Simulation summary

According to HISS, AuGaSe2 (I-42m) has a theoretical energy band gap of 2.4 eV. At the HISS level, tetragonal Nb₂Rh₃Zn intermetallic (P4/mmm, tetragonal) shows a theoretical energy band gap of 0.0 eV. At the DFT-PBEsol level, tetragonal ordered Ba₀.₅Sr₀.₅WO₄ (I4̄, tetragonal) shows a theoretical energy band gap of 4.4 eV. According to DFT-HSE06, the (010) surface of orthorhombic Ir2 Mg1 Rh1 Y3 Zn2 (Amm2, orthorhombic) (slab thickness = 18.5 Å) has a theoretical energy band gap of 0.0 eV. According to DFT-PBEsol, the (010) surface of monoclinic copper bismuth oxide (CuBiO₂) (C2/m, monoclinic) (slab thickness = 9.0 Å) has a theoretical energy band gap of 0.8 eV. According to SG4, the (110) surface of tetragonal Nb₅Cu intermetallic (P4/mmm, tetragonal) (slab thickness = 9.3 Å) has a theoretical energy band gap of 0.0 eV. At the DFT (LDA) level, monoclinic K2 Pb1 Se1 Te1 (P2₁/m, monoclinic) shows a theoretical energy band gap of 1.0 eV. According to r²SCAN-L, the (001) surface of tetragonal C1 N2 Nb1 Ti2 (I4/mmm, tetragonal) (slab thickness = 12.8 Å) has a theoretical energy band gap of 0.0 eV. According to DFT-HSE06, the (010) surface of Ga2AlP2Sb (Cm) (4.0 Å film) has a theoretical energy band gap of 2.4 eV. At the DFT-HSE06 level, triclinic Ca1 La2 O2 Rh1 S4 (P1̄, triclinic) (remark: doubtful: the cells may be in different spin or electronic states, so their differences needn't come from the stated change) shows a theoretical energy band gap of 0.0 eV. At the r²SCANh level, orthorhombic silver gallium sulfide (Pna2₁, orthorhombic) shows a theoretical energy band gap of 2.3 eV. In experiments on AgGaS2 (Pna21), the band gap is 2.7 eV (nanostructure, 295 K, optical absorption). At the DFT-PBEsol level, the (100) surface of CaSnO3 (Pnma) (5.7 Å film) shows a theoretical energy band gap of 2.0 eV. Experimentally, bulk CaSnO3 (orthorhombic perovskite, Pnma) has a band gap of 4.4 eV. According to DFT-HSE06, the (110) surface of cubic MgScRhZn intermetallic (F4̄3m, cubic) (slab thickness = 9.0 Å) has a theoretical energy band gap of 0.0 eV. At the GW (G₀W₀@r²SCAN) level, Cu2SiSSe2 (Cmc21) shows a theoretical energy band gap of 1.6 eV. At the DFT-HSE06 level, the (001) surface of tetragonal RhNi₄Cu₄ intermetallic (I4/mmm, tetragonal) (slab thickness = 5.3 Å) shows a theoretical energy band gap of 0.0 eV. At the DFT-PBEsol level, the (001) surface of monoclinic titanium tantalum carbide (Ti₃Ta₂C₄) (C2/m, monoclinic) (slab thickness = 19.6 Å) shows a theoretical energy band gap of 0.0 eV. At the DFT (LDA) level, tetragonal MgAgCu intermetallic (P4/nmm, tetragonal) shows a theoretical energy band gap of 0.0 eV. At the HISS level, tetragonal ScMo₂Al₄ intermetallic (I4/mmm, tetragonal) shows a theoretical energy band gap of 0.0 eV. At the DFT-HSE06 level, the (010) surface of orthorhombic HfCo₆Ga₅ intermetallic (Cmmm, orthorhombic) (slab thickness = 18.3 Å) shows a theoretical energy band gap of 0.0 eV. According to HSE12s, the (010) surface of monoclinic sodium lithium neptunium oxide (Na₂Li₂NpO₅) (Cm, monoclinic) (slab thickness = 4.5 Å) has a theoretical energy band gap of 4.1 eV. According to HISS, the (001) surface of monoclinic ordered Mg₀.₅Zn₀.₅SiO₃ (C2/c, monoclinic) (slab thickness = 7.4 Å) has a theoretical energy band gap of 5.2 eV. According to DFT-HSE06, the (010) surface of monoclinic strontium copper bismuth sulfide (SrCuBiS₃) (P2₁/m, monoclinic) (slab thickness = 7.9 Å) has a theoretical energy band gap of 2.1 eV. At the DFT-r2SCAN level, La3Ni2Au2 (P-1) shows a theoretical energy band gap of 0.0 eV. At the DFT-HSE06 level, orthorhombic ytterbium(II) bromide (Pbca, orthorhombic) (remark: doubtful) shows a theoretical energy band gap of 3.1 eV.